DFT results

When Cr5CsS8 (C2/m) is calculated with r2SCAN meta-GGA, the V/N is 19.3 A^3/atom. In experiments on Cr5CsS8 (C2/m), the volume is 18.73 Å³/atom (diffraction).
We ran r2SCAN+rVV10 on NbSiBr7Cl (C2/m) and found that its crystal density is 3.50 g cm⁻³, its energy relative to competing phases is 32 meV/atom and its E_coh per atom is 3.34 eV atom⁻¹.
When FeSn3O3N (Imm2) is calculated with r2SCAN+rVV10, the calculated lowest direct bandgap is 1.02 eV.
We ran GGA-PBEsol on TaSrBa2O6 (P1) and found that its crystal density is 6.58 g cm⁻³.
We ran r2SCAN meta-GGA on AlHf3N (Cmcm) and found that its V/N is 16.6 A^3/atom.
When Mn5Sb2F30 (P-1) is calculated with r2SCAN+U, the crystal density is 3.92 g cm⁻³ and the energy relative to competing phases is 14 meV/atom.
When Sn2In2Li2Cs (R-3m) is calculated with r2SCAN meta-GGA, the crystal density is 4.89 g cm⁻³, the energy relative to competing phases is -21 meV/atom, the E_coh per atom is 2.54 eV atom⁻¹ and the DOS at EF is 0.26 per eV per atom.
When tungsten monophosphide (WP) (P-6m2) (no spin) is calculated with r2SCAN meta-GGA, the crystal density is 12.34 g cm⁻³, the E_coh per atom is 6.10 eV atom⁻¹ and the DOS at EF is 0.36 per eV per atom. In the lab, WP (MnP-type, Pnma) shows a density of 12.3 g/cm³.